According to r²SCAN, zirconium molybdenum ruthenium silicide (Zr3MoRu2Si3) (space group Amm2) (-1.5% uniaxial deformation along [001]) has a longest distance from Si to its first shell of neighbours of 2.820 Å and a mean transverse strain of 0.463 %.
According to r2SCAN+D3(BJ)-ATM, NiAs-type TiTe has a volume of 21.0 Å³ per atom. As measured, it has a volume of 20.34 Å³/atom (diffraction).
According to optPBE-vdW, titanium scandium nitride (Ti2ScN) (space group R3m) has an energy of formation of -0.94 eV per atom.
At the PBEsol+DMFT level, silver manganese antimonide (Ag5Mn2Sb) (space group I4/mmm) (fixed Pd5Mn2Sb cell) shows a calculated band gap of 0.00 eV.
At the HSE level, TlPtBiO6 (space group P312) (remark: doubtful) shows a calculated smallest direct gap of 1.212 eV.
According to r²SCAN, Sc3Ir2Zn intermetallic (space group P4/mmm) has an elastic constant C33 of 183.2 GPa, an elastic constant C44 of 83.27 GPa, a Poisson's ratio (Hill average) of 0.267, a longitudinal speed of sound in a polycrystal of 4.927 km/s, a transverse speed of sound in a polycrystal of 2.780 km/s and an elastic Debye temperature of 356.4 K.
At the r²SCAN level, Pt3AuCd4 (space group P4/mmm) (on the lattice of Pt3AuZn4) shows a mean distance to the nearest neighbour of 2.685 Å and a mean distance from the Cd site to its 12 nearest neighbours of 2.752 Å.
According to GGA-PBEsol, InNi2Al intermetallic (space group P4/mmm) has a bulk modulus of 152 GPa.
According to WC, Sr3Mg4Y intermetallic (space group P4/mmm) has a density of states within about 0.2 eV of the Fermi level of 0.929 states/eV per atom, a shear modulus (Hill average) of 16.12 GPa, a Young's modulus (Hill average) of 40.08 GPa, an elastic constant C11 of 36.52 GPa, an elastic constant C12 of 21.09 GPa and an elastic constant C13 of 20.07 GPa.
According to r²SCAN, Cd5S2SeTe2 (space group Cm) (remark: doubtful) has a hole mass (harmonic mean over directions) of 0.256 m_e.
According to PET-OMAD-S (machine-learned potential), Lu5Se4S (space group I4/mmm) has a shear modulus (Hill average) of 25.31 GPa, a Young's modulus (Hill average) of 67.85 GPa, an elastic constant C11 of 106.7 GPa, an elastic constant C12 of 82.21 GPa, an elastic constant C13 of 38.74 GPa and an elastic constant C33 of 110.5 GPa.
According to SOGGA, Sn5TeSe4 (space group C2/m) (at 3 GPa) has a volume of 25.4 Å³ per atom.
According to r²SCAN, cadmium aluminum oxide (CdAl2O4) (space group P2_1/m) has a volume of 10.2 Å³ per atom.
At the GGA-PBEsol level, Fe4Si3Ge3 (space group C222) shows an energy of formation of -0.35 eV per atom.
According to r2SCAN+rVV10, nickel selenide (Ni2Se) (space group Cmcm) (+1% uniaxial deformation along [001]) has a density of states within about 0.2 eV of the Fermi level of 1.044 states/eV per atom, an energy relative to the unstrained cell of 0.439 meV/atom and a uniaxial stress, positive in tension of 0.970 GPa.
According to HSE, Li2MgSiS4 (space group I-4) has a calculated smallest direct gap of 4.725 eV.
At the MACE-MPA-0 (machine-learned potential) level, Ba3SSe2 (space group P-3m1) (-1% biaxial strain in the (11-20) plane) shows a volume of 35.5 Å³ per atom.
At the r²SCAN level, NbWCo10 intermetallic (space group P312) (at p = 1.5 GPa) shows a density of states within about 0.4 eV of the Fermi level of 1.009 states/eV per atom, a spin polarisation near the Fermi level of -56.81 % and a largest spin moment on one atom of 1.627 μB.
According to GGA-PBEsol, TlGeBiI6 (space group P312) has a hole mass (harmonic mean over directions) of 0.398 m_e, a shear modulus (Hill average) of 5.02 GPa, a Young's modulus (Hill average) of 13.55 GPa, an elastic constant C11 of 25.88 GPa and an elastic constant C12 of 14.92 GPa.
At the PET-OMat-S (machine-learned potential) level, NaGaBi intermetallic (space group C2/m) (shear strain of +2.4% between the [100] and [010] directions) (remark: doubtful: it relaxed to a cell whose proportions differ from the given one's by over 8%) shows an energy relative to the unstrained cell of 0.338 meV/atom and a shear stress of 0.154 GPa.
At the r²SCAN level, titanium platinum germanide (TiPtGe) (space group P4/nmm) ((001) biaxial strain, ε = +0.75%) shows a density of states within about 0.2 eV of the Fermi level of 0.290 states/eV per atom, an energy relative to the unstrained cell of 1.203 meV/atom and a mean in-plane stress, positive in tension of 1.534 GPa.
At the PET-OMat-S (machine-learned potential) level, Pb2CrReO6 (space group Fm-3m) shows a volume of 12.7 Å³ per atom.
At the HSE12s level, Eu2Zn2GeSn (space group P-6m2) (remark: doubtful: it relaxed to a cell whose proportions differ from the given one's by over 8%) shows a density of states within about 0.2 eV of the Fermi level of 0.162 states/eV per atom, a spin polarisation near the Fermi level of 71.73 %, a shear modulus (Hill average) of 33.87 GPa, a Young's modulus (Hill average) of 80.54 GPa, an elastic constant C11 of 113.7 GPa and an elastic constant C12 of 24.71 GPa.
At the LDA level, Nb4AlSn intermetallic (space group I422) shows an energy of formation of -0.05 eV per atom.
At the mBEEF level, C10H8ClNO2S (space group P-1) (remark: doubtful) shows a mean electron mass of 4.20 electron masses.
According to HSE, SrCuS2 (space group P4/mmm) has a density of states within about 0.2 eV of the Fermi level of 0.186 states/eV per atom and a mean Fermi velocity of 10.34 10⁵ m/s.
According to r²SCAN, copper cobalt tin selenide (CuCoSnSe4) (space group Imma) has a density of 6.328 g/cm³, a mean distance to the nearest neighbour of 2.459 Å, a lattice constant a of 7.393 Å, a lattice constant b of 7.508 Å, a lattice constant c of 10.53 Å and a mean distance from the Se site to its 4 nearest neighbours of 2.529 Å.
According to HSE, Cs2Ca2H2Cl3F (space group Cmcm) has a calculated band gap of 4.70 eV.
At the r²SCAN level, CoPd2 intermetallic (space group Immm) ((001) biaxial strain, ε = +1.5%) shows a volume of 14.1 Å³ per atom.
According to rVV10, C5Cl3MnO5Sn (space group P2_1/c) ((001) biaxial strain, ε = -2%) has a calculated band gap of 3.07 eV.
According to PBEsol+D3(BJ), C4H12Br4CuN2 (space group C2/c) (at p = 3 GPa) has a largest spin moment on one atom of 0.411 μB.
According to HSE, MoSi2-type Ti2Pd (space group I4/mmm) has a calculated band gap of 0.00 eV.